DFT results

Stillinger-Weber (force field) run on zinc-blende ZnSe in F-43m finished: volume = 22.8 A^3/atom [experiment: volume = 22.76 Å³/atom (diffraction)]
PBE0@PBE run on Li4IBr3 in Pm-3m, no. 221 finished: calculated band-gap energy = 6.67 eV
PBEsol run on NbTaVC2 in R3m finished: calculated density = 9.887 g/cc, mean distance to the closest neighbouring atom = 2.128 angstrom, a-axis lattice constant = 3.070 angstrom, lattice constant c = 21.54 angstrom, mean distance d_avg of the 3 nearest atoms from the Nb site = 2.131 angstrom
PBE run on Li8Se3O in Pm-3m (remark: doubtful: the cell and its end members may not have kept one structure) finished: alloy formation enthalpy from the Fm-3m parent compounds Li2O and Li2Se = 112.7 meV/atom
PET-OMAD-S (machine-learned potential) run on AlB2-type HfB2, at 10 GPa finished: C44 = 253.8 GPa, polycrystalline Poisson's ratio ν (Hill average) = 0.162, longitudinal sound velocity vl (polycrystalline) = 6.934 km/s, polycrystalline shear wave velocity = 4.402 km/s, elastic Debye temperature θD = 684.0 K [experiment: HfB2 (AlB2 type, P6/mmm) at ambient pressure: Poisson's ratio = 0.12; HfB2 (P6/mmm) at ambient pressure: Debye temperature = 499 K (calorimetric, low-temperature heat capacity)]
PBEsol run on zinc-blende BeS in F-43m, no. 216 finished: mean phonon thermal conductivity κph at a temperature of 300 K = 185.3 W/(m·K), isotropic average of the lattice thermal conductivity tensor at 300 K in the absence of isotopic disorder = 205.3 W/(m·K)
PBE run on TiRhAl2 in P4/mmm, no. 123 finished: formation energy from the elements = -0.64 eV atom⁻¹
WC run on AlGaN2 in R-3m, no. 166, on the lattice of ScGaN2 finished: calculated minimum direct energy gap = 1.427 eV
PBEsol run on B4 ZnO, -2% uniaxial strain along [0001] finished: energy difference ΔE with respect to the unstrained lattice = 2.157 meV/atom, uniaxial stress (+ tensile, − compressive) = -2.713 GPa
vdW-DF run on SrLa3Bi2 in Immm, no. 71 finished: electronic DOS in a window of about ±0.4 eV centered on the Fermi energy = 1.159 states/eV per atom
PBEsol run on w-BN in P63mc, no. 186 finished: mean phonon thermal conductivity κph at a temperature of 300 K = 716.6 W/(m·K), in-plane (⊥ c) lattice thermal conductivity at 300 K = 733.9 W/(m·K), κL,c(300 K) = 682.0 W/(m·K), isotropic average of the lattice thermal conductivity tensor at 300 K in the absence of isotopic disorder = 1330 W/(m·K) [experiment: BN (P63/mmc): thermal conductivity = 420 W/(m K) (in the basal plane, 295 K, time-domain thermoreflectance); BN (cubic, F-43m): thermal conductivity = 6 W/(cm K) (polycrystal); BN (hexagonal (α-BN), P63/mmc): thermal conductivity = 2.9 W/(m K) (along c)]
PW91 run on HfMo2 in Fd-3m, no. 227 finished: electronic DOS in a window of about ±0.2 eV centered on the Fermi energy = 0.541 states/eV per atom
PET-OMat-S (machine-learned potential) run on MgZn2S3 in I-4m2, no. 119 finished: mean phonon thermal conductivity κph at a temperature of 300 K = 14.01 W/(m·K), in-plane (⊥ c) lattice thermal conductivity at 300 K = 15.39 W/(m·K), isotropic average of the lattice thermal conductivity tensor at 300 K in the absence of isotopic disorder = 14.51 W/(m·K)
LDA run on Ca4TeS3 in Pm-3m, no. 221 finished: electron band mass = 0.34 m0
PBE+D4 run on MgLi2O2 in P-3m1 finished: C13 = 51.39 GPa, C33 = 196.4 GPa, C44 = 96.07 GPa, polycrystalline Poisson's ratio ν (Hill average) = 0.193, longitudinal sound velocity vl (polycrystalline) = 9.077 km/s, polycrystalline shear wave velocity = 5.600 km/s
PBEsol run on rutile GeO2 in P42/mnm, -0.5% biaxial strain in the (001) plane finished: volume = 9.3 A^3/atom [experiment: unstrained GeO2 (P42/mnm): volume = 9.26 Å³/atom (diffraction)]
TPSS run on Sr2ZnN2 in I4/mmm, no. 139 (remark: doubtful) finished: reciprocal of the direction-averaged inverse hole effective mass = 0.799 m0
PET-MAD-S 1.6 (machine-learned potential) run on NaCl-type LaS, +2% biaxial strain in the (001) plane finished: energy difference ΔE with respect to the unstrained lattice = 12.59 meV/atom, mean in-plane normal stress in the tension-positive convention = 3.713 GPa
PBEsol run on HfWNbC3 in P3m1, no. 156 (remark: without LO-TO splitting) finished: highest-frequency Γ mode without LO–TO splitting = 648 1/cm
PBEsol run on TiSi2C3 in I-4m2, no. 119 finished: incompressibility = 200 GPa
r2SCAN run on NbCo2Al in P4/mmm finished: electronic DOS in a window of about ±0.2 eV centered on the Fermi energy = 0.654 states/eV per atom, mean carrier speed at the Fermi energy = 4.235 10⁵ m/s
PBE run on InAlP2 in P3m1, no. 156, -1.5% biaxial strain in the (0001) plane finished: electron band mass = 0.36 m0
PET-OMAD-S (machine-learned potential) run on ZrTiC2 in P4/mmm, no. 123 finished: incompressibility = 223 GPa
rigid-ion Morse (force field) run on m-ZrO2, at 12 GPa finished: volume = 11.1 A^3/atom [experiment: ZrO2 (P21/c) at ambient pressure: volume = 11.88 Å³/atom (diffraction)]